Calculated properties

[DFT-r2SCAN] monoclinic Mg3YCaLiN4 [Pc, #7]: calculated smallest direct gap = 2.72 eV
[DFT-HSE06] monoclinic Cu2NdO4 [C2/c, #15] (remark: 4f levels left out): calculated smallest direct gap = 1.86 eV
[DFT-HSE06] realgar (As4S4) [P21/c]: calculated smallest direct gap = 2.55 eV
[DFT-HSE06] KLiSbH [P4/nmm]: calculated smallest direct gap = 1.54 eV, calculated fundamental gap including spin–orbit effects = 1.31 eV
[r2SCANh] monoclinic OsSiTe [P2_1/c, #14]: calculated smallest direct gap = 1.57 eV, calculated fundamental gap including spin–orbit effects = 1.17 eV, crystal density = 10.36 g/cm³, energy relative to competing phases = 192 meV per atom
[DFT-HSE06] tetragonal MgAcSrAsO6 [P4/nmm, #129]: calculated smallest direct gap = 4.74 eV, calculated fundamental gap including spin–orbit effects = 4.74 eV
[DFT-HSE06] tetragonal Hg2K4PoSe [I4_1/amd, #141]: calculated smallest direct gap = 2.10 eV, calculated fundamental gap including spin–orbit effects = 1.61 eV
[HSEsol] orthorhombic ordered In0.2Al0.8N [Cmc2_1, #36]: calculated smallest direct gap = 4.23 eV, calculated fundamental gap including spin–orbit effects = 4.23 eV, crystal density = 4.39 g/cm³, energy relative to competing phases = 21 meV per atom; vs observed: In0.2Al0.8N (alloy, P63mc): band gap 4.24 eV (film, along c, 300 K, spectroscopic ellipsometry)